First-principles data

1. ordered Si₀.₁₂₅Ge₀.₈₇₅ [P4̄m2, tetragonal], P = 2 GPa: GFN1-xTB (tight binding) volume 23.4 Å³/atom
2. Ga₅N₄P [Imm2, orthorhombic]: HSE06 volume 12.8 Å³/atom
3. Ba₂ScAsS₆ [Fm3̄m, cubic]: vdW-DF2 volume 26.8 Å³/atom
4. GaAl₂N₃ [Immm, orthorhombic], P = 2 GPa: PET-OMat-S+D3(BJ) (machine-learned potential) volume 8.6 Å³/atom
5. Mg2CdHg2Te5 [R3m]: PET-MAD-S 1.6 (machine-learned potential) volume 34.8 Å³/atom
6. Ti₃AlN₂ MAX phase: SevenNet-l3i5 (machine-learned potential) volume 12.0 Å³/atom
7. Mg₂GaGe [Amm2, orthorhombic]: PET-MAD-S 1.6 (machine-learned potential) volume 19.6 Å³/atom
8. PtSi [Cmcm, orthorhombic]: PBEsol volume 15.5 Å³/atom; vs expt.: PtSi (Pnma): volume = 14.95 Å³/atom (diffraction)
9. Ba₂ZnCuAl₆ [R3̄m, rhombohedral]: PBEsol volume 22.6 Å³/atom
10. HgPtCl₆ [C2/m, monoclinic]: LDA volume 22.8 Å³/atom
11. NaLa2TaS6 [P21/c]: MACE-MPA-0+D3(BJ) (machine-learned potential) volume 22.2 Å³/atom
12. Cu₂ZnSiSe₂Te₂ [Fmm2, orthorhombic]: r²SCAN volume 23.8 Å³/atom
13. LuAlTa2O8 [P2/m]: PBEsol volume 11.5 Å³/atom
14. Y₂Sc₂Si₂N [I4/mmm, tetragonal]: PET-OMat-S (machine-learned potential) volume 19.8 Å³/atom
15. Pb₄Sb₂O [I4/mmm, tetragonal]: PBEsol volume 27.6 Å³/atom
16. Co4Hf3Ga [Im-3m]: HSE06 volume 15.4 Å³/atom